[DFT (r2SCAN)] corundum-type dititanium trioxide (space group No. 167), (0001) face, 7.0 Å thin film (remark: doubtful: it includes the strain energy of another functional's geometry): E_surf = 1.8 J/m2
[SCAN] Ga2Ge2O7 (space group C2/c), (001) surface, 9.3 Å film: ionization energy = 7.8 eV
[MACE-MPA-0 (machine-learned potential)] monoclinic Al2Ni (space group No. 15): cell volume per atom = 13 Å^3/atom
[HSEsol] β-disilver selenide, (100) face, 4.5 Å thin film: theoretical band gap = 2.1 eV; vs expt.: bulk Ag2Se (P212121): band gap 0.08 eV (293 K)
[DFT-PBE] L11 NiCu (space group No. 166), (11-20) face, 7.5 Å thin film: E_surf = 1.9 J/m2
[DFT-PBEsol] orthorhombic Ti2CrN3 (space group No. 71), (001) face, 4.4 Å thin film: work function = 3.6 eV
[DFT-PBEsol] monoclinic Y4Sc2InGaN8 (space group No. 8): cell volume per atom = 13 Å^3/atom
[optB86b-vdW] orthorhombic WTiGe2 (space group No. 25): DOS within ~0.4 eV of EF = 0.488 states/eV per atom
[DFT-PBE] monoclinic SnGeSb4Te8 (space group No. 12), nanosheet, 2-layer stack: ionization energy = 4.4 eV
[DFT-PBEsol] Zn4Se2TeS (space group I-42m), (100) surface, 8.5 Å film: EA = 4.2 eV
[DFT-PBE] Ni3Ga (space group Pm-3m), (111) surface, 4.1 Å film: DOS within ~0.2 eV of EF = 1.163 states/eV per atom, degree of spin polarisation around EF = -62.42 %, maximum local spin moment = 0.427 μ_B
[PBEsol+D3(BJ)] Zn3SSe2 (space group P3m1), (11-20) surface, 8.0 Å film: EA = 3.7 eV
[DFT-PBE] KLaCl4 (space group R-3m), neutral Cl vacancy (10-fold site), 24-atom cell: total spin magnetic moment of the cell = 1 μ_B, maximum local spin moment = 0.140 μ_B
[DFT (LDA)] 3R-tungsten(IV) sulfide (space group No. 160), nanosheet, 2-layer stack (remark: doubtful): ionization energy = 5.1 eV; vs expt.: WS2 (R3m): ionisation energy 5.74 eV (film, 1 layer)
[PBE+D4] tetragonal LiAg (space group No. 141), (001) face, 6.0 Å thin film (remark: doubtful): DOS within ~0.2 eV of EF = 0.377 states/eV per atom
[WC] 3C-carborundum (space group No. 216), (110) face, d_slab = 4.6 Å, hydrogen termination: EA = 2.6 eV